Simulation summary

At the DFT-PBEsol level, BaSn2 (space group Imma, no. 74) shows a volume of 32.4 Å³/atom. Measurements on BaSn2 (P-3m1) find a volume of 34.65 Å³/atom (293 K, diffraction).

At the PET-OMAD-S (machine-learned potential) level, zinc(II) selenide (ZnSe) (space group P6_3/mmc, no. 194) shows a relative energy vs. the wurtzite polymorph of 269.6 meV/atom.

According to HSE12s, Fe7Al2 (space group P-3m1, no. 164) (+3.6% equibiaxial strain in (0001), other strain components zero) has an electronic density of states near the Fermi level (within about 0.2 eV) of 0.405 states/eV per atom, a spin polarisation of the electronic states near the Fermi level of -45.43 %, a maximum site-projected spin moment of 3.403 Bohr magnetons, an elastic strain energy of 15.05 meV/atom and a mean in-plane normal stress in the tension-positive convention of 6.774 GPa.

At the DFT-PBEsol level, ordered Cd0.25Mg0.75O (space group R-3m, no. 166) (remark: doubtful) shows a harmonic mean of the directional hole effective masses of 0.952 m0.

At the MACE-MPA-0 (machine-learned potential) level, V3C2N (space group Immm, no. 71) (+1.5% equibiaxial strain in (001)) shows an elastic strain energy of 7.186 meV/atom and a mean in-plane normal stress in the tension-positive convention of 8.388 GPa.

At the DFT-PBEsol level, Mg3SnS4 (space group P4/mmm, no. 123) shows an electronic density of states near the Fermi level (within about 0.2 eV) of 0.023 states/eV per atom, a polycrystalline shear modulus in the Voigt-Reuss-Hill approximation of 42.77 GPa, a VRH Young's modulus of 106.8 GPa, an elastic tensor component C11 of 123.9 GPa, an elastic tensor component C12 of 55.59 GPa and an elastic tensor component C13 of 31.66 GPa.

According to DFT-r2SCAN, V2Zn5Fe (space group C222, no. 21) (in the V2AlZn5 lattice) has a total magnetic moment per atom of 0.98 Bohr magnetons per atom.

According to DFT-PBEsol, MgTi2Cr (space group P4/mmm, no. 123) (in the MgTi2Mo lattice) (remark: without LO-TO splitting) has a highest phonon wavenumber at q = 0 (without LO–TO splitting) of 286 1/cm.

At the PET-OMat-S (machine-learned potential) level, Ca4Ir2Pt2C3N (space group Fmmm, no. 69) shows a bulk modulus B of 96 GPa.

At the DFT-r2SCAN level, KRhS2 (space group R-3m, no. 166) (remark: without LO-TO splitting) shows a highest phonon wavenumber at q = 0 (without LO–TO splitting) of 327 1/cm.

According to vdW-DF3-opt1, TaWPd6 (space group Cmmm, no. 65) has a volume of 14.9 Å³/atom.

According to DFT (LDA), AgSc2Au (space group Fm-3m, no. 225) (in the MgSc2Au lattice) has an electronic density of states near the Fermi level (within about 0.2 eV) of 0.829 states/eV per atom and a Fermi velocity averaged over the Fermi surface of 3.924 10⁵ m/s.